[r²SCAN+rVV10+SOC] Y8C3NS4 [R-3m], P_S (site 2 of 2), 1 in 8: density of states within about 0.4 eV of the Fermi energy = 0.099 states/eV per atom
[HSE06] ZrTl2Se3 [P21/m]: a-axis lattice constant = 8.199 Å, unit-cell parameter b = 3.945 Å, lattice constant c = 10.97 Å
[MACE-MPA-0 (machine-learned potential)] NaCl-type lanthanum nitride: bulk elastic modulus = 124 GPa; vs experimental value: bulk modulus = 135 GPa (rocksalt (B1), powder, 300 K, high-pressure XRD)
[HSE06] ordered Rb0.5K0.5ScS2 [P-6m2], Ca_Sc, 1 in 8 (remark: doubtful: it includes the strain energy of another functional's geometry): ΔE_sub = 2.71 eV
[PBEsol] BiRhCa(0 0 1) surface [Pnma], 15.9 Å film (remark: doubtful: this method may have relaxed the cell to another structure than the given one): E_vac − E_F = 3.07 eV
[PBEsol] CaTl2I4 [C2/m], (100) surface, 13.0 Å film (remark: doubtful: the cells may differ in a second way, such as a distortion that only some of them made, so their differences needn't come from the stated change): EA = 3.18 eV
[HSE06+D3(BJ)] ordered WVS2.5Se1.5 [P3m1], Sb_W (site 2 of 2), 1 in 6: total magnetization of the cell = 6.133 μ_B, highest spin moment of any atom = 1.244 μ_B
[r²SCAN+rVV10] PbFrCO3F [P-6m2], neutral V_Fr, 28-atom cell, from the pure elements (remark: doubtful): formation energy E_f = 5.25 eV
[PBEsol] SnZnCs2Se4 [I-42m]: effective mass of electrons = 0.50 mₑ
[r²SCAN+SOC] MgMo2Si2 [P4/mbm], (100) surface, 6.6 Å film: E_vac − E_F = 4.28 eV
[optB86b-vdW] MoW2Ta(0 1 0) surface [Imm2], 11.2 Å film: E_vac − E_F = 4.89 eV
[PBEsol] Ga2Cu4Au5 [C2/m]: minimum interatomic distance = 2.603 Å
[PET-OMat-S (machine-learned potential)] NiBi [Cmcm], (100) surface, 3.7 Å film: specific surface energy = 0.49 J/m2
[r2SCAN] Al3GaIn2Sb6 [Pmm2], neutral Sb_Al (site 1 of 2), 48-atom cell: computed largest eigenvalue gap in the neighborhood of the Fermi level = 0.322 eV, computed E_LUMO − E_HOMO = 0.322 eV
[HSE06] Mo3TaSe4Te4 [P1], neutral V_Se (site 2 of 4), 24-atom cell, from the pure elements (remark: doubtful: it includes the strain energy of another functional's geometry): formation energy E_f = 2.72 eV
[r2SCAN] Ga6MoHf [P4/mmm]: a-axis lattice constant = 3.801 Å, lattice constant c = 8.732 Å
[HSE06] Sr2In [P31m], Mg substituting for In (6-fold site), 1 in 9 (remark: doubtful: it relaxed to a cell whose proportions differ from the given one's by over 8%): ΔE_sub = 1.40 eV
[N12-SX] Sn4HfS9Se, two-dimensional (2D) nanosheet: ionization potential = 6.77 eV
[HSE12s] NiCo2Fe2(11-20) surface [R3m], 6.2 Å film: net magnetization = 2.37 μB/atom
[r2SCAN] CrV4 [R-3m], neutral Vac_V (14-fold site), 35-atom cell: density of states within about 0.4 eV of the Fermi energy = 1.310 states/eV per atom
[HISS] FeMoV6 [Pm-3]: density of states within about 0.4 eV of the Fermi energy = 0.782 states/eV per atom
[LDA] GaCuV2 [P21/m]: density of states within about 0.2 eV of the Fermi energy = 0.652 states/eV per atom
[PBEsol] NiZr4Ge [I422] (remark: without LO-TO splitting): highest phonon wavenumber at q = 0 (without LO–TO splitting) = 255 cm⁻¹
[PBEsol] PdCoNiSn4 [P1]: density of states within about 0.4 eV of the Fermi energy = 0.530 states/eV per atom, mixing enthalpy with respect to C2/m PdNi2Sn4 and C2/m PdCo2Sn4 = -0.699 meV per atom